Simulation summary

Compound, Space group, Method, Volume [A^3/atom], expt.
Ag3BiSe4, #215, OFR2, 27.5, -
Ag2ZnSiO4, #7, HSE12, 13.1, volume 12.98 Å³/atom (diffraction)
SrPd2Al, #59, N12, 21.4, -
Sc3OsRuAu, I4/mmm, r2SCAN+SOC, 17.2, -
Hf4CoAg, P4/mmm, r2SCAN+rVV10, 18.9, -
Mg4Ag3In, #123, DFT-HSE06, 19.5, -
Na3Ag2F4Br, #8, DFT-PBEsol, 16.0, -
KZnAs, #129, DFT (LDA), 22.6, KZnAs (P63/mmc): volume 26.43 Å³/atom (diffraction)